DFT results

At the HSE06 level, ordered MoSe1.5Te0.5 [R3m] shows a calculated minimum direct energy gap of 1.238 eV and a direction-averaged hole mass m_h (harmonic mean) of 1.018 m_e. As measured, MoSe1.5Te0.5 (alloy, P63/mmc) has an optical gap of 1.42 eV (1 layer, photoluminescence peak).
According to r2SCAN, C [C2/m] (under uniaxial strain of +0.5% in the [100] direction) has a direction-averaged hole mass m_h (harmonic mean) of 0.499 m_e, an energy difference ΔE with respect to the unstrained lattice of 0.501 meV per atom and an applied uniaxial stress (σ > 0 for tension) of 5.693 GPa. When unstrained C (diamond, Fd-3m) is measured, the hole mass is 0.75 m_e (300 K, density-of-states).
According to WC, KBa2O6Br [R-3] has a calculated minimum direct energy gap of 1.470 eV.
At the r2SCAN level, BaYTi2O6 [P4/mmm] shows a calculated bandgap of 0.00 eV.
According to PET-MAD-S 1.6 (machine-learned potential), CaSF6 [C2/m] has a volume per atom of 15.4 Å3/atom.
At the r2SCAN level, SnGe2O6 [P-31m] shows a volume per atom of 10.2 Å3/atom.
According to HSE06, Hg2Mg5S4Se3 [R3m] has a formation energy per atom of -1.12 eV atom⁻¹.
According to LDA, Ga2Si2O7 [C2/m] (-3.6% uniaxial strain along [001], other dimensions held) has a direction-averaged hole mass m_h (harmonic mean) of 1.462 m_e.